We ran MACE-MPA-0 (machine-learned potential) on Pt₇Ni in P2/m (remark: without LO-TO splitting) and found that its highest zone-center phonon frequency is 203 cm-1.

As measured, MgNi2Sn (Fm-3m) has a volume of 14.17 Å³/atom (diffraction). When MgNi₂Sn in Fm3̄m is calculated with PET-OMat-S (machine-learned potential), the volume is 14.6 Å³/atom.

When TiS2 in P-3m1 (+3% biaxial strain in the (0001) plane) is calculated with r2SCAN+rVV10, the lowest optical phonon at the zone centre (negative if imaginary) is 130.8 cm⁻¹.

We ran PBEsol on Ca3CTe in Pm-3m (-0.75% uniaxial strain along [001]) and found that its lowest optical phonon at the zone centre (negative if imaginary) is 78.07 cm⁻¹.

We ran rVV10 on InGa3N3Sb in P3m1 (-2.4% biaxial strain in the (0001) plane, other dimensions held) and found that its density of states within about 0.2 eV of the Fermi level is 0.128 states/eV per atom, its energy relative to the unstrained cell is 17.92 meV/atom and its mean in-plane stress, positive in tension is -7.453 GPa.

We ran PET-OMAD-S+D3(BJ) (machine-learned potential) on NbN in I4₁md and found that its lowest optical phonon at the zone centre (negative if imaginary) is 194.6 cm⁻¹.

We ran PBE+D3(BJ) on KF in Fm-3m (+3.6% biaxial strain in the (111) plane) and found that its energy relative to the unstrained cell is 6.547 meV/atom and its mean in-plane stress, positive in tension is 1.641 GPa.

We ran rSCAN on RuWMo2 in Fm-3m and found that its volume is 15.3 Å³/atom.

When Sc₂PCl₃ in P4/mmm is calculated with PW91, the volume is 22.9 Å³/atom.

We ran PBEsol on La₃ScO₆ in R3 (-0.8% biaxial strain in the (0001) plane) and found that its volume is 17.0 Å³/atom.

When CoPtSn4 in P4/mmm is calculated with PBEsol, the density of states within about 0.2 eV of the Fermi level is 0.348 states/eV per atom.

We ran GFN1-xTB (tight binding) on SC16 GaAs and found that its energy relative to the NiAs type structure is -159.3 meV/atom.

When InCuO in P2/c (+4.5% uniaxial strain along [100]) is calculated with PBEsol, the longest distance from Cu to its first shell of neighbours is 1.812 Å.

We ran PET-OMat-S (machine-learned potential) on MgSiN₂ in P6̄m2 and found that its volume is 10.1 Å³/atom.

When TiRu2IrO8 in P2/m is calculated with SevenNet-0 (machine-learned potential), the bulk modulus is 232 GPa.

We ran MACE-MPA-0 (machine-learned potential) on Cd₂Zn₆S₅Se₃ in P3m1 and found that its volume is 22.9 Å³/atom.

When Ni₂As₂S₃Se₃ in R3 is calculated with LDA (remark: doubtful: it includes the strain energy of another functional's geometry), the formation energy is -0.16 eV/atom.

When calcite-type ScBO₃ is calculated with AM05 (remark: doubtful), the hole mass (harmonic mean over directions) is 1.642 m_e.

As measured, unstrained SiP2O7 (P21/c) has a volume of 11.01 Å³/atom (diffraction). When SiP₂O₇ in P6₃/m (+1% biaxial strain in the (0001) plane) is calculated with PBEsol, the volume is 11.9 Å³/atom.

We ran PBEsol on HfSnO₄ in P4̄m2 (at 20 GPa) and found that its change in volume is -8.562 %.

We ran vdW-DF-cx on IrAl in Pm3̄m (on the lattice of FeAl) (remark: without LO-TO splitting) and found that its highest zone-center phonon frequency is 396 cm-1.

Experiment gives NaBiO3 (R-3) at ambient pressure a density of 6.5 g/cm³ (given as relative density). Experiment gives NaBiO3 (ilmenite, R-3) at ambient pressure a = 5.567, c = 15.989 Å (powder neutron diffraction). When ilmenite-type NaBiO₃ (at 3 GPa) is calculated with PBE, the lattice constant a is 5.622 Å, the lattice constant c is 15.75 Å, the density is 6.470 g/cm³, the mean distance to the nearest neighbour is 2.158 Å, the shortest distance from Bi to its first shell of neighbours is 2.114 Å and the longest distance from Bi to its first shell of neighbours is 2.172 Å.

We ran PET-OMat-S (machine-learned potential) on TaCrN2 in P3m1 and found that its formation energy is -0.67 eV/atom.

As measured, unstrained CoF2 (P42/mnm) has a volume of 11.68 Å³/atom (diffraction). We ran LDA on CoF2 in P42/mnm (+1.6% biaxial strain in the (001) plane) and found that its volume is 10.8 Å³/atom.